Computed values

1. Li₄CuNBrCl (space group #44), +1% biaxial strain in the (010) plane, other dimensions held: PET-OMat-S+D3(BJ) (machine-learned potential) elastic strain energy 1.411 meV/atom, half-trace of the in-plane stress tensor (compression negative) 1.377 GPa
2. Ni2AuAg (space group Fm-3m), on the lattice of Ni2AuSn: LAK magnetic moment per atom 0.30 μ_B/atom
3. TiWCoCu (space group #47), +2% uniaxial strain along [001], other dimensions held: PBEsol frequency of the lowest Γ-point optical mode (negative values denote imaginary frequencies) 132.1 1/cm
4. CdZn₄Se₂Te₃ (space group #160): r2SCAN me* 0.11 m_e
5. CrFeSe₂ (space group #115): PBEsol+DMFT (remark: not the ground state) largest persistent d-electron local moment in the paramagnet 1.845 μB, largest instantaneous d-shell magnetic moment 2.687 μB, mass enhancement factor 4.279
6. Co3PtN (space group Pm-3m): HSE06 density of states N(E) averaged over approximately EF ± 0.2 eV 0.199 states/eV per atom, spin polarization near EF -55.51 %, elastic constant C11 105.4 GPa, elastic constant C12 131.5 GPa, elastic constant C44 64.93 GPa, maximum atom-resolved spin moment 2.034 μB
7. VRuCoSi₃ (space group #160), +2% biaxial strain in the (0001) plane: PBEsol (remark: without LO-TO splitting) highest phonon wavenumber at q = 0 (without LO–TO splitting) 343 1/cm
8. ZnSiN₂ (space group #166): PET-OMat-S (machine-learned potential) E_f -0.37 eV atom⁻¹
9. Mo₄ZnGaC₂ (space group #187): LDA density of states N(E) averaged over approximately EF ± 0.2 eV 0.514 states/eV per atom
10. Y₃InO (space group #221): LDA average volume per atom 20.3 Å^3/atom
11. MnAg₂AuS₄ (space group #121), -0.5% biaxial strain in the (001) plane: r²SCAN+rVV10 average volume per atom 21.2 Å^3/atom
12. Ti₂Pt₂Ni₂InAl (space group #115): MACE-MPA-0 (machine-learned potential) (remark: without LO-TO splitting) highest phonon wavenumber at q = 0 (without LO–TO splitting) 316 1/cm
13. Cd₃Pt₄Cu (space group #139): PET-OMAD-S (machine-learned potential) frequency of the lowest Γ-point optical mode (negative values denote imaginary frequencies) 70.64 1/cm
14. Sn₂CrMoS₈ (space group #156): r²SCAN+rVV10 (remark: not the ground state) density of states N(E) averaged over approximately EF ± 0.4 eV 0.188 states/eV per atom, spin polarization near EF 56.25 %, maximum atom-resolved spin moment 2.557 μB
15. Hg₄Zn₄Se₇S (space group #1): MACE-MPA-0 (machine-learned potential) E_f -0.46 eV atom⁻¹
16. ordered In₀.₂Ga₀.₈Sb (space group #44): PET-OMAD-S (machine-learned potential) Hill shear modulus 24.16 GPa, Young's modulus (Voigt–Reuss–Hill average) 61.68 GPa, Poisson's ratio (Hill) 0.277, estimated Vickers hardness (empirical correlation) 3.648 GPa, polycrystalline longitudinal elastic wave velocity vl 3.733 km s⁻¹, vt (polycrystal) 2.075 km s⁻¹
17. RbMgBi (space group P4/nmm): HSE06 average volume per atom 36.1 Å^3/atom
18. PdF₄ (space group #43), +1.6% biaxial strain in the (001) plane: r2SCAN average volume per atom 12.6 Å^3/atom; vs experiment: unstrained PdF4 (Fdd2): volume 12.57 Å³/atom (diffraction)
19. RuGe (space group #221): WC average volume per atom 13.8 Å^3/atom
20. SnSTe (space group I212121), -3% uniaxial strain along [100], other dimensions held: r2SCAN calculated lowest direct bandgap 1.125 eV
21. Mg₄Sb₂O (space group #139), on the lattice of Mg4Bi2O: r²SCANh calculated Eg 0.87 eV
22. alpha-quartz SiO₂ (space group #152): PBE0@PBE calculated Eg 8.44 eV; vs experiment: band gap 9.0 eV (quartz, approximate)
23. Ca₂V₂O₇ (space group #2), +2% biaxial strain in the (001) plane: r2SCAN (remark: without LO-TO splitting) highest phonon wavenumber at q = 0 (without LO–TO splitting) 931 1/cm
24. palladinite (PdO), +3% uniaxial strain along [001]: MACE-MPA-0 (machine-learned potential) elastic strain energy 3.960 meV/atom, uniaxial stress (tension positive) 3.309 GPa